Simulation summary

InGaP2 (R3m), on the lattice of InGaAs2 by PBEsol → shear modulus (Hill average) 35.40 GPa, Young's modulus (Hill average) 82.49 GPa, elastic constant C11 90.24 GPa, elastic constant C12 17.70 GPa, elastic constant C13 12.66 GPa, elastic constant C33 103.1 GPa
bcc titanium by SevenNet-l3i5 (machine-learned potential) (remark: doubtful: the cell is unstable against strain in DFT) → shear modulus (Hill average) 7.95 GPa, Young's modulus (Hill average) 23.25 GPa, Poisson's ratio (Hill average) 0.462, longitudinal speed of sound in a polycrystal 4.929 km/s, transverse speed of sound in a polycrystal 1.311 km/s, elastic Debye temperature 172.6 K; vs observed: shear modulus = 15.3 GPa (β (bcc), 1273 K, average computed from measured single-crystal constants); Ti (P63/mmc): longitudinal speed of sound = 6070 m/s (298 K), transverse speed of sound = 3.11 km/s (polycrystal, 293 K); Ti (hcp): Young's modulus = 116 GPa (average); Ti (hcp, P63/mmc): Poisson's ratio = 0.33; Ti (α, P63/mmc): Debye temperature = 420 K (calorimetric)
Sn$_5$Ge$_4$Si (R3m) by SevenNet-l3i5 (machine-learned potential) → shear modulus (Hill average) 16.67 GPa, Young's modulus (Hill average) 44.87 GPa, elastic constant C11 71.19 GPa, elastic constant C12 36.57 GPa, elastic constant C13 36.07 GPa, elastic constant C33 77.21 GPa
Ca-Pt compound CaPt$_2$ (Fd-3m), constrained to the CaAl$_2$ lattice by PET-OMat-S (machine-learned potential) → shear modulus (Hill average) 33.20 GPa, Young's modulus (Hill average) 86.47 GPa, elastic constant C11 108.2 GPa, elastic constant C12 55.32 GPa, elastic constant C44 38.67 GPa, Poisson's ratio (Hill average) 0.302
yttrium scandium indium nitride YSc$_2$In$_3$N$_6$ (I4mm) by PET-OMAD-S (machine-learned potential) → shear modulus (Hill average) 108.1 GPa, Young's modulus (Hill average) 269.3 GPa, highest zone-centre vibration of the computed cell 616.0 cm⁻¹, energy relative to the P4mm order with 40% unlike pairs -4.320 meV/atom, Poisson's ratio (Hill average) 0.246, longitudinal speed of sound in a polycrystal 6.889 km/s
magnesium tin oxide MgSn$_3$O$_4$ (Amm2) by PET-OMat-S (machine-learned potential) → shear modulus (Hill average) 25.40 GPa, Young's modulus (Hill average) 66.97 GPa, Poisson's ratio (Hill average) 0.318, longitudinal speed of sound in a polycrystal 4.149 km/s, transverse speed of sound in a polycrystal 2.143 km/s, elastic Debye temperature 279.6 K
Cu3Ti-type SnCu$_3$ by MACE-MPA-0 (machine-learned potential) → shear modulus (Hill average) 35.51 GPa, Young's modulus (Hill average) 96.01 GPa, Poisson's ratio (Hill average) 0.352, longitudinal speed of sound in a polycrystal 4.180 km/s, transverse speed of sound in a polycrystal 1.997 km/s, elastic Debye temperature 274.7 K; vs observed: shear modulus = 46.7 GPa (ultrasonic pulse-echo), Young's modulus = 123.2 GPa (ultrasonic pulse-echo), Poisson's ratio = 0.33 (orthorhombic Cu3Ti type)
potassium strontium chloride KSrCl$_3$ (P4/mbm) by PET-OMAD-S (machine-learned potential) → shear modulus (Hill average) 9.14 GPa, Young's modulus (Hill average) 24.16 GPa, elastic constant C11 28.76 GPa, elastic constant C12 22.74 GPa, elastic constant C13 9.56 GPa, elastic constant C33 65.88 GPa
PbCdS2 (P4/mmm) by MACE-MPA-0 (machine-learned potential) → shear modulus (Hill average) 25.41 GPa, Young's modulus (Hill average) 65.92 GPa, elastic constant C11 85.07 GPa, elastic constant C12 44.63 GPa, elastic constant C13 31.10 GPa, elastic constant C33 104.4 GPa
SnCaO$_2$S (P4/mmm) by PBE → shear modulus (Hill average) 55.85 GPa, Young's modulus (Hill average) 140.5 GPa, elastic constant C11 250.5 GPa, elastic constant C12 66.11 GPa, elastic constant C13 37.10 GPa, elastic constant C33 135.6 GPa
rock-salt gallium mononitride (Fm-3m) by r2SCAN → shear modulus (Hill average) 164.5 GPa, Young's modulus (Hill average) 403.4 GPa, elastic constant C11 375.5 GPa, elastic constant C12 180.5 GPa, elastic constant C44 233.6 GPa; vs observed: GaN (P63mc): Young's modulus = 320 GPa; GaN (wurtzite, P63mc): shear modulus = 121 GPa (single crystal, indentation)
strontium zirconium palladium silicide SrZrPd$_4$Si$_4$ (P4mm) by MACE-MPA-0 (machine-learned potential) → shear modulus (Hill average) 32.26 GPa, Young's modulus (Hill average) 88.58 GPa, elastic constant C11 166.9 GPa, elastic constant C12 73.70 GPa, elastic constant C13 102.7 GPa, elastic constant C33 153.0 GPa
NbSiC$_2$ (P3m1) by PET-OMAD-S (machine-learned potential) → shear modulus (Hill average) 66.16 GPa, Young's modulus (Hill average) 178.6 GPa, elastic constant C11 324.4 GPa, elastic constant C12 111.6 GPa, elastic constant C13 135.4 GPa, elastic constant C33 377.2 GPa
titanium molybdenum nitride TiMo$_3$N$_4$ (P2/m) by MACE-MPA-0 (machine-learned potential) → shear modulus (Hill average) 169.5 GPa, Young's modulus (Hill average) 441.5 GPa, Poisson's ratio (Hill average) 0.302, longitudinal speed of sound in a polycrystal 8.558 km/s, transverse speed of sound in a polycrystal 4.556 km/s, elastic Debye temperature 704.5 K
TaSi$_3$CGe$_3$ (Cm) by PET-MAD-S 1.6 (machine-learned potential) → shear modulus (Hill average) 25.43 GPa, Young's modulus (Hill average) 70.01 GPa
beta-indium(II) selenide by PBE+D3 → shear modulus (Hill average) 13.93 GPa, Young's modulus (Hill average) 35.72 GPa, elastic constant C11 61.33 GPa, elastic constant C12 20.70 GPa, elastic constant C13 12.84 GPa